compound  symmetry  case  theory  remark  result  observed
hexagonal Cr4CN3  P-6m2, hexagonal  -  r2SCAN meta-GGA  the magnetic order is undecided  largest atomic moment 1.29 μB; magnetisation 0.03 T; size of the spin polarisation at Fermi level 16 %; lead of parallel spins over the best other order -4 meV per magnetic atom  -
orthorhombic AuZn2  Pnma, orthorhombic  -  r2SCAN meta-GGA  -  shear modulus 32 GPa; Young's modulus 86 GPa  -
KGaTe2  C2/c  -  r2SCAN+rVV10  -  density 4.32 g/cm³; energy above competing phases 15 meV/atom; cohesive energy 3.05 eV/atom  -
monoclinic GeSi2N4  Cc, monoclinic  -  HSE06 hybrid DFT  -  lattice thermal conductivity in its best direction at 300 K by the Boltzmann equation in HSE06 94.72 W/(m K)  -
monoclinic InAlSe3  Cm, monoclinic  -  r2SCAN+rVV10  -  shear modulus 18 GPa; Young's modulus 45 GPa  -
rhombohedral AgBiSe2  R-3m, rhombohedral  -  HSE06 hybrid DFT  -  volume 25 Å³/atom  volume 24.77 Å³/atom (diffraction)
orthorhombic HfSnO4  Cmmm, orthorhombic  temperature: 300, mass of: Hf, mass: 118.7  Boltzmann equation in r2SCAN, with Hf's mass set to 118.7  -  share of the lattice thermal conductivity that is tunnelling between modes at 300 K by the Boltzmann equation in r2SCAN, with one element's mass changed 0.99 %; share of the heat-carrying phonons' scattering that is by four-phonon collisions at 300 K by the Boltzmann equation in r2SCAN, with one element's mass changed 3.5 %; free path beyond which half of the heat is carried at 300 K by the Boltzmann equation in r2SCAN, with one element's mass changed 74.8 nm; lattice thermal conductivity along a at 300 K by the Boltzmann equation in r2SCAN, with one element's mass changed 28.78 W/(m K); lattice thermal conductivity along b at 300 K by the Boltzmann equation in r2SCAN, with one element's mass changed 28.82 W/(m K); lattice thermal conductivity along c at 300 K by the Boltzmann equation in r2SCAN, with one element's mass changed 47.81 W/(m K)  -
rhombohedral WMoS4 (0001)  R-3m, rhombohedral  -  r2SCAN+rVV10  -  surface energy 0.2 J/m2  -
CaTc2Ge2  C2/m  -  DFT (PBEsol)  -  volume 18 Å³/atom  -
monoclinic RhIrSb6  C2/m, monoclinic  -  r2SCAN meta-GGA  -  energy of formation -0.4 eV/atom  -
Sc2TeSe  R3m  -  r2SCAN meta-GGA  only rough, in a semimetal  ratio of the second-greatest to the greatest of the three principal plasma energies 1  -
rhombohedral InGaTeSe  R3m, rhombohedral  -  r2SCAN meta-GGA  -  net moment 0.0 μB/atom  -